DFT results

Compound; Space group; Case; experiment; Method; Result
ZrTiS4; P-3m1, #164; (0001) biaxial strain, ε∥ = +1%; -; PBE+D3(BJ); "lattice constant a 3.543 Å; lattice constant c 11.15 Å"
Pb2TiVO6; P4/mmm, #123; As-for-O substitution (site 1 of 5), 8.33% As-doped; -; LDA; "lattice constant a 3.756 Å; lattice constant c 9.742 Å; mean distance from the doped site to its 2 nearest neighbours 2.551 Å; change in volume per atom 20.10 %"
Ge2Si3; C2/m; P substituting for Si (next to 4 Ge), 1 in 18; -; GGA-PBEsol; "lattice constant a 6.791 Å; lattice constant b 3.897 Å; lattice constant c 16.00 Å; mean distance from the doped site to its 4 nearest neighbours 2.397 Å; change in volume per atom -0.215 %"
Sn2Ge3Si7; P3m1, #156; Ga-for-Si substitution (site 5 of 7), 1 out of 21; -; GGA-PBEsol; "lattice constant a 3.987 Å; lattice constant c 19.89 Å; mean distance from the doped site to its 4 nearest neighbours 2.470 Å; change in volume per atom 0.174 %"
Ca2AuN; Cmcm, #63; -; a = 3.581, b = 18.064, c = 4.919 Å (diffraction, on the paper's own axes); r²SCAN; "lattice constant a 3.536 Å; lattice constant b 18.10 Å; lattice constant c 4.916 Å"
NbCu2; Fd-3m, #227; Pt-for-Cu substitution, 1 out of 16; -; GGA-PBEsol; "lattice constant a 6.871 Å; mean distance from the doped site to its 6 nearest neighbours 2.505 Å; change in volume per atom 1.417 %"
Ga3Al5N8; Cm; -; -; LDA; "lattice constant a 20.86 Å; lattice constant b 3.118 Å; lattice constant c 5.391 Å; β of the conventional cell 105.0 °"
MgZn3O4; P-4m2, #115; In-for-Zn substitution (site 2 of 2), 1 out of 12; -; GGA-PBE; "lattice constant a 3.305 Å; lattice constant c 9.261 Å; mean distance from the doped site to its 4 nearest neighbours 2.120 Å; change in volume per atom 2.571 %"
In3Ga2AlN6; Cm, #8; Hg-for-Ga substitution (site 1 of 2), 1 out of 6; -; r²SCAN; "lattice constant a 12.48 Å; lattice constant b 3.374 Å; lattice constant c 7.987 Å; mean distance from the doped site to its 4 nearest neighbours 2.255 Å; change in volume per atom 2.253 %"
Ga3AlPAs3; Cm, #8; Ge-for-Ga substitution (next to 4 As), 16.7% Ge-doped; -; GGA-PBE; "lattice constant a 13.38 Å; lattice constant b 4.049 Å; lattice constant c 7.007 Å; mean distance from the doped site to its 4 nearest neighbours 2.536 Å; change in volume per atom 1.758 %"
Ir4Ni4Ge3Si5; Pm, #6; -; -; GGA-PBEsol; "lattice constant a 5.936 Å; lattice constant b 3.444 Å; lattice constant c 10.61 Å; density 10.42 g/cm³; mean distance to the nearest neighbour 2.354 Å; β of the conventional cell 90.05 °"
Mo3S4Se2; -; sheet; -; GGA-PBE; "lattice constant a 3.229 Å; lattice constant b 16.76 Å; height between the outermost atoms 3.296 Å"
Ge2CO2; I-4m2, #119; N-for-O substitution, (001) biaxial strain ε∥ = -0.5% (ordered-cell indexing), 1 of 10 sublattice sites; -; PBE+D3(BJ); "lattice constant a 3.115 Å; lattice constant c 12.57 Å; mean distance from the doped site to its 2 nearest neighbours 1.895 Å; change in volume per atom -0.319 %"
Ba2ZrTiO6; Fm-3m, #225; -; -; GGA-PBEsol; lattice constant a 8.146 Å
PbSnSeTe; R3m, #160; Cl-for-Se substitution, 25% Cl-doped; -; r²SCAN; "lattice constant a 4.515 Å; lattice constant c 21.41 Å; mean distance from the doped site to its 6 nearest neighbours 3.153 Å; change in volume per atom 1.982 %"
CdZn2O3; P3m1, #156; La-for-Cd substitution, 1 out of 4; -; GGA-PBE; "lattice constant a 3.400 Å; lattice constant c 8.524 Å; mean distance from the doped site to its 4 nearest neighbours 2.271 Å; change in volume per atom 2.871 %"
zircon-type yttrium(III) phosphate; -; As-for-P substitution, 1 out of 6; -; r²SCAN; "lattice constant a 6.926 Å; lattice constant c 6.076 Å; mean distance from the doped site to its 4 nearest neighbours 1.683 Å; change in volume per atom 1.815 %"
ScBSe3; I-4m2, #119; Co-for-B substitution, (001) biaxial strain ε∥ = -1.5% (ordered-cell indexing), 1 of 5 sublattice sites; -; GGA-PBE; "lattice constant a 3.570 Å; lattice constant c 16.04 Å; mean distance from the doped site to its 4 nearest neighbours 2.361 Å; change in volume per atom 1.054 %"
GeSiO4; I41md; -; -; GGA-PBEsol; "lattice constant a 6.099 Å; lattice constant c 5.568 Å; density 5.283 g/cm³; mean distance to the nearest neighbour 1.788 Å; mean distance from Ge to its 6 nearest neighbours 1.877 Å"
rock-salt YSb; Fm-3m; Sn substituting for Sb, 6.25% Sn; -; GGA-PBEsol; "lattice constant a 6.119 Å; mean distance from the doped site to its 6 nearest neighbours 3.057 Å; change in volume per atom 0.049 %"
In4P2AsSb; P-42m, #111; Si-for-Sb substitution, 1 out of 4; -; r²SCAN; "lattice constant a 6.080 Å; lattice constant c 6.098 Å; mean distance from the doped site to its 4 nearest neighbours 2.551 Å; change in volume per atom -1.627 %"
Si5C; Imm2; -; -; GGA-PBEsol; "lattice constant a 3.541 Å; lattice constant b 10.82 Å; lattice constant c 5.092 Å"
Si4C3Ge; P-4m2, #115; -; -; GGA-PBEsol; "lattice constant a 3.207 Å; lattice constant c 9.607 Å"
MoReS2Te2; Imm2, #44; As-for-S substitution (next to 2 Mo and 1 Re), 25% As-doped; -; GGA-PBE; "lattice constant a 7.054 Å; lattice constant b 7.389 Å; lattice constant c 10.35 Å; mean distance from the doped site to its 3 nearest neighbours 2.504 Å; change in volume per atom 0.396 %"